First-principles data

formula, space group, case, lab value, theory, remark, result
LaMnSi(100), "P4/nmm, tetragonal", 8.0-Å-thick slab, LaMnSi (P4/nmm): work function 3.2 eV, DFT (PBEsol), -, work function φ 2.90 eV
L10 NiFe, P4/mmm, "(110) surface, 7.0 Å film", -, DFT (PBE), doubtful: it includes the strain energy of another functional's geometry, surface energy per unit area 2.63 J/m²
chalcopyrite AgAlSe2, I-42d, -, -, DFT (PBE), -, heat of formation -0.62 eV per atom
lithium aluminate(001), "P4_12_12, tetragonal", 6.3-Å-thick slab, -, HSE06@PBE, -, electron affinity (EA) 2.16 eV
CoPd, C2/m, -, "CoPd (Fm-3m): saturation moment per atom 1.16 μB (extrapolated to 0 K and infinite field, magnetic induction)", r2SCAN meta-GGA, -, net magnetization 1.16 μ_B/atom
Ta3CN2, "Amm2, orthorhombic", -, -, DFT (PBEsol), -, volume per atom 11.5 Å^3/atom
RhCo2Pt3(101), "P4/mmm, tetragonal", 10.6-Å-thick slab, -, DFT (PBE), -, ⟨dNN⟩ 2.577 Å; film thickness (nucleus to nucleus) 9.392 Å; shortest interatomic distance 2.374 Å
Sr3Zn6Sb2As4, "C2/m, monoclinic", -, -, PW91, doubtful: the gap is so narrow that the bands may be crossed or inverted, calculated E_gap 0.06 eV
MoPH(11-20), "P-6m2, hexagonal", 7.6-Å-thick slab, -, CHGNet 0.3.0 (machine-learned potential), -, surface energy per unit area 1.04 J/m²
HfTaO4, P4/mmm, -, -, DFT-LDA, doubtful, DOS near EF (about ±0.4 eV) 0.551 states/eV per atom
NiAs-type titanium monosulfide(10-10), -, 8.3-Å-thick slab, -, DFT (PBEsol), -, DOS near EF (about ±0.2 eV) 1.134 states/eV per atom
HfMoAs2(010), "Imm2, orthorhombic", 3.5-Å-thick slab, -, r2SCAN meta-GGA, doubtful: it includes the strain energy of another functional's geometry, surface energy per unit area 1.63 J/m²